| formula | space group | method | volume [Å³ per atom] | lab value |
|---|---|---|---|---|
| NiCl2 | Fd-3m | DFT-PBE | 20.7 | NiCl2 (R-3m): volume 20.31 Å³/atom (diffraction) |
| As2S3 | C2 | r2SCAN+rVV10 | 24.1 | As2S3 (P21/c): volume 23.14 Å³/atom (diffraction) |
| Li2GaAlTe4 | I-4 | r2SCAN+rVV10 | 29.6 | - |
| Ba2CrF6 | P-1 | DFT-PBEsol | 15.3 | - |
| K4CuF6 | I4/mmm | DFT-HSE06 | 17.6 | - |
| (SeOCl2)(BrCl)2 | P1 | optB86b-vdW | 29.1 | - |
| shandite-type Pd3Tl2S2 | - | DFT-r2SCAN | 20.2 | - |
| Na2MnCl4 | P42/mmc | r2SCAN+U | 24.0 | Na2MnCl4 (Pbam): volume 22.66 Å³/atom (diffraction) |